Computed values

Calculations on the (110) surface of TaRu2In [P4/mmm] (4.5 Å film) with HLE16 (remark: doubtful) yield a vacuum work function of 4.85 eV.
Calculations on Pb substituting for Ag in TiMo5IrAg [Pmm2] (1 in 4) with r²SCAN yield a cell parameter a of 5.014 Å, a cell length b of 5.041 Å, a lattice parameter c of 4.995 Å, an average distance from the impurity site to the 12 nearest atoms of 2.864 Å and a relative change in mean atomic volume of 1.046 %.
With HSE, we obtain for Pb2Sn2MgCdSe6 [C2] a calculated electronic band gap of 0.67 eV.
With HSE, we obtain for a (010)-oriented La<sub>3</sub>Ni<sub>4</sub>Si<sub>2</sub> surface [C2/m] (slab thickness = 4.0 Å) (remark: doubtful: it includes the strain energy of another functional's geometry) a γ<sub>surf</sub> of 1.23 J/m^2.
Calculations on HfTiSe<sub>4</sub> [P2/m] with r2SCAN+D3(BJ) yield an energy of mixing ΔE<sub>mix</sub> (reference states: HfSe<sub>2</sub> and TiSe<sub>2</sub>, both in space group P-3m1) of 15.91 meV/atom.
Calculations on the (001) surface of Ti2Ge [I4/mmm] (14.3 Å film) with PET-OMat-S (machine-learned potential) yield a γ<sub>surf</sub> of 1.38 J/m^2.
With HSE, we obtain for TiMo2NbC4 [C2/m] (remark: doubtful: it includes the strain energy of another functional's geometry) a formation energy of -0.42 eV atom⁻¹.
With optB88-vdW, we obtain for a neutral Ta vacancy in TaNb5As2P4 [P1] (48-atom cell, from the pure elements) (remark: doubtful: it includes the strain energy of another functional's geometry) a defect formation energy of 4.09 eV.
With r²SCAN, we obtain for a (110)-oriented RuCo<sub>4</sub>Ni<sub>3</sub> surface [Pmm2] (slab thickness = 8.1 Å) a magnetic moment of 1.43 μB/atom.
With rev-vdW-DF2, we obtain for Ca replacing Sr (Ca<sub>Sr</sub>) in SrMgInAl<sub>2</sub> [Imm2] (1 out of 9) (remark: doubtful: it includes the strain energy of another functional's geometry) a substitution energy E<sub>sub</sub> of 0.26 eV.
Calculations on ScRhAu<sub>2</sub> [I4/mmm] with GGA-PBEsol yield a lowest optical phonon frequency at Γ (imaginary shown as negative) of 88.55 cm-1.
Calculations on the (001) surface of La2Au4Ag3 [Fmmm] (7.2 Å film) with GGA-PBEsol yield a γ<sub>surf</sub> of 0.96 J/m^2.
With r²SCAN, we obtain for BaSr2Fe2Si4O14 [C2] a max. atomic spin moment m<sub>s</sub> of 4.157 Bohr magnetons.
With MACE-MPA-0 (machine-learned potential), we obtain for MgIr<sub>2</sub>O<sub>6</sub> [P4<sub>2</sub>/mnm] a mean atomic volume of 10.9 Å3/atom.
With r²SCAN, we obtain for CoAg<sub>2</sub>Al<sub>2</sub> [I4mm] a cell parameter a of 3.008 Å and a lattice parameter c of 16.39 Å.
With HISS+SOC, we obtain for the (100) surface of Cu2AlBSe4 [I-4] (10.8 Å film) an ionization potential of 6.49 eV.
Calculations on a (11-20)-oriented SrIn<sub>2</sub>N<sub>2</sub> surface [P6<sub>3</sub>/mmc] (slab thickness = 7.0 Å) with r²SCAN yield an average nearest-neighbor distance of 2.206 Å, a distance between the top and bottom atomic planes of the slab of 5.636 Å and a separation of the closest pair of atoms of 2.086 Å.
Calculations on a neutral Sn self-interstitial (Sn<sub>i</sub>) in AuIn<sub>2</sub>Sn<sub>2</sub>Sb [R-3m] (vs. pure elements, 24 atoms/cell) with DFT-LDA (remark: doubtful: it includes the strain energy of another functional's geometry) yield a defect formation energy of 0.17 eV.
Calculations on Zr<sub>2</sub>Ti<sub>3</sub>Ir [R-3m] with HSE yield an electronic density of states near the Fermi level (within about 0.4 eV) of 0.908 states/eV per atom.
With AM05, we obtain for Ir<sub>4</sub>NbSn<sub>7</sub> [Fd-3m] (large pair separation) (remark: doubtful: it includes the strain energy of another functional's geometry) a binding energy E<sub>b</sub> of the defect pair (negative for attraction) of 0.507 eV.
When bulk Cd5SeTe4 (alloy, F-43m) is measured, the band gap is 1.43 eV (photoluminescence). Calculations on the (100) surface of Cd5SeTe4 [I-4m2] (9.1 Å film) with GGA-PBEsol yield a calculated electronic band gap of 1.30 eV.
With GGA-PBEsol, we obtain for MoW<sub>4</sub>Al [C2/m] a calculated electronic band gap of 0.00 eV.
With PET-MAD-S 1.6 (machine-learned potential), we obtain for a (101)-oriented W<sub>2</sub>Mo<sub>5</sub> surface [I4/mmm] (slab thickness = 9.3 Å) a γ<sub>surf</sub> of 3.57 J/m^2.
Calculations on the (11-20) surface of Zr4C3P [R-3m] (8.4 Å film) with r2SCAN+SOC (remark: doubtful: it includes the strain energy of another functional's geometry) yield a γ<sub>surf</sub> of 2.76 J/m^2.